First-principles data

Crystal & Space group & System & Functional & Remark & Result & observed \\
\hline
Fe2CoPd2Ni & #38 & under uniaxial strain of +1.5% in the [010] direction & DFT (PBE) & - & a 3.742 Å; lattice parameter b 3.753 Å; c lattice constant 11.02 Å; ρ_calc 9.486 g/cc; mean nearest-neighbour (NN) spacing 2.575 Å; shortest Fe nearest-neighbour distance 2.553 Å & - \\
B2 MnNi & Pm-3m & +2.4% biaxial strain in the (110) plane & DFT (PBE) & not the ground state & cell volume per atom 12.5 Å^3/atom & unstrained MnNi (Pm-3m): volume 13.23 Å³/atom (diffraction) \\
CsCl-type YCu & - & - & WC & - & cell volume per atom 20.1 Å^3/atom & - \\
2H delafossite copper indium oxide & - & under uniaxial strain of +2% in the [0001] direction & PET-OMAD-S (machine-learned potential) & without LO-TO splitting & maximum zone-center phonon frequency (no LO-TO splitting) 673 cm-1 & unstrained CuInO2 (3-layer polytype, R-3m): highest zone-centre phonon 678 cm⁻¹ (powder, Raman) \\
ordered Sn0.5Ge0.5 & #44 & +2.4% biaxial strain parallel to (100), zero out-of-plane strain & DFT (PBEsol) & - & computed band-gap energy 0.00 eV & - \\
B1 hafnium monocarbide & - & - & DFT (PBE) & - & incompressibility 240 GPa & bulk modulus 241 GPa (298 K) \\
In2PAs & P-4m2 & -1% biaxial strain in the (100) plane & DFT (LDA) & without LO-TO splitting & maximum zone-center phonon frequency (no LO-TO splitting) 311 cm-1 & - \\
CoF2 & P42/mnm & -3% biaxial strain in the (001) plane & DFT (PBEsol) & - & magnetic moment 0.00 μ_B/atom & - \\